Computed values

gillespite (BaFeSi4O10)
functional: r2SCANh
computed E_gap: 3.67 eV

scheelite lithium yttrium tetrafluoride, based on the r2SCAN crystal structure
functional: r2SCAN0
computed E_gap: 11.58 eV
measured: band gap = 10.0 eV (scheelite)

Ag8GeS6 (Pna21)
functional: HSE06+D3
computed E_gap: 1.52 eV
measured: band gap = 1.39 eV (single crystal, photocurrent quantum yield spectra)

o-silicon monophosphide
functional: PBE+D3
computed E_gap: 1.00 eV
measured: band gap = 1.71 eV

Na2SO3 (disodium sulfite) (P-3, #147)
functional: rVV10
computed E_gap: 4.76 eV

KBaB5O9 (P21/c, #14)
functional: BLYP
computed E_gap: 4.88 eV

defect chalcopyrite mercury gallium sulfide
functional: optB86b-vdW
computed E_gap: 1.55 eV
measured: band gap = 2.84 eV (300 K, same data interpreted as direct gap, unpolarized, optical measurements)

La4Cu6MnS10 (P-1)
functional: r2SCANh
computed E_gap: 2.44 eV

ferroelectric tin hexathiohypodiphosphate, based on the r2SCAN crystal structure
functional: CAM-B3LYP
computed E_gap: 5.50 eV

M'-yttrium orthotantalate, based on the r2SCAN crystal structure
functional: G₀W₀@r2SCAN
computed E_gap: 6.32 eV
measured: optical gap = 5.1 eV (at an unstated temperature, from absorption and luminescence, on a powder)

CrBr3 (R-3)
functional: BLYP
remark: it relaxed far from the starting structure
computed E_gap: 1.48 eV
measured: optical gap = 1.48 eV (1.6 K, photoluminescence)

NaCl-type neodymium(III) nitride
functional: HSEsol
remark: 4f levels left out
computed E_gap: 0.46 eV

rutile-type magnesium dihydride, based on the r2SCAN crystal structure
functional: B3LYP
computed E_gap: 5.56 eV

BaPd(IO3)4 (P1, #1), based on the r2SCAN crystal structure
functional: r2SCANh
computed E_gap: 3.36 eV
measured: band gap = 1.97 eV (UV-vis diffuse reflectance)

HgCdSBr (Cmmm, #65)
functional: B3LYP
computed E_gap: 0.00 eV
measured: HgCdSBr (orthorhombic): band gap = 2.41 eV

calcite-type FeBO3 (R-3c), on the r2SCAN+U structure
functional: r2SCANh
computed E_gap: 3.11 eV

EuB6 (europium hexaboride) (Pm-3m, #221)
functional: LDA
computed E_gap: 0.00 eV

Tl4PbTe3 (I4/mcm, #140)
functional: optB86b-vdW
computed E_gap: 0.10 eV
measured: band gap = 0.19 eV (tetragonal, single crystal, ellipsometry / UV-vis diffuse reflectance)

fluorite-type strontium difluoride
functional: HSE
computed E_gap: 8.94 eV

stibnite diantimony trisulfide (Pnma, #62), geometry: r2SCAN-rVV10
functional: LAK
computed E_gap: 1.69 eV
measured: band gap = 1.68 eV

Tl2Cu2SnS4 (Ibam, #72)
functional: r2SCAN, corrected for spin-orbit coupling
computed E_gap: 0.32 eV
measured: band gap = 1.4 eV (powder)

omeiite (OsAs2) (Pnnm)
functional: optB88-vdW
computed E_gap: 0.52 eV
measured: optical gap = 0.9 eV (300 K, direct)

RbCu2VS4 (Ama2), on the r2SCAN structure
functional: HSE06 with spin-orbit coupling
computed E_gap: 2.14 eV
measured: band gap = 1.45 eV (optical measurement)

α-bismuth sesquioxide (P21/c, #14)
functional: r2SCANh
computed E_gap: 3.47 eV
measured: band gap = 2.8 eV (α, monoclinic)

half-Heusler yttrium platinum antimonide
functional: HSE06+D3
computed E_gap: 0.93 eV
measured: band gap = 0.16 eV (high-temperature resistivity)

BaHgS2 (Pmc21, #26)
functional: HSE
computed E_gap: 2.04 eV

cubic trisilver phosphate
functional: vdW-DF2
computed E_gap: 0.18 eV

titanite-type CaSi2O5
functional: r2SCAN0
computed E_gap: 8.35 eV

CsErZnTe3 (Cmcm, #63)
functional: r2SCANh
remark: 4f levels left out
computed E_gap: 2.28 eV
measured: band gap = 2.12 eV (approximate value)

Ta3N5 (Cmcm)
functional: HSE06, corrected for spin-orbit coupling
computed E_gap: 2.28 eV

Ba5Nb4O15 (P-3m1, #164), based on the r2SCAN crystal structure
functional: G₀W₀@r2SCAN
computed E_gap: 4.51 eV
measured: band gap = 3.59 eV (powder, UV-vis diffuse reflectance)

Cu3SbSe4 (I-42m, #121)
functional: r2SCANh
computed E_gap: 0.00 eV
measured: band gap = 0.31 eV